Computed values

Crystal	Space group	System	Method	Remark	Result	observed
IrNiCu	#107	using the CoNiCu cell parameters	DFT-PBEsol	without LO-TO splitting	highest optical phonon frequency at Γ 333 cm-1	-
Ba<sub>2</sub>CaWO<sub>6</sub>	#87	-	MS-PBEl	-	theoretical direct gap E<sub>g</sub>,dir 3.156 eV	optical gap = 3.6 eV (at room temperature, from the onset of optical absorption)
Bi2SiO5	Cmc21	+3.6% shear strain between [001] and [010]	DFT-r2SCAN	without LO-TO splitting	highest optical phonon frequency at Γ 1039 cm-1	-
Ba<sub>2</sub>HfS<sub>2</sub>Se<sub>2</sub>	#139	-	DD-r²SCANH	-	theoretical direct gap E<sub>g</sub>,dir 1.803 eV	-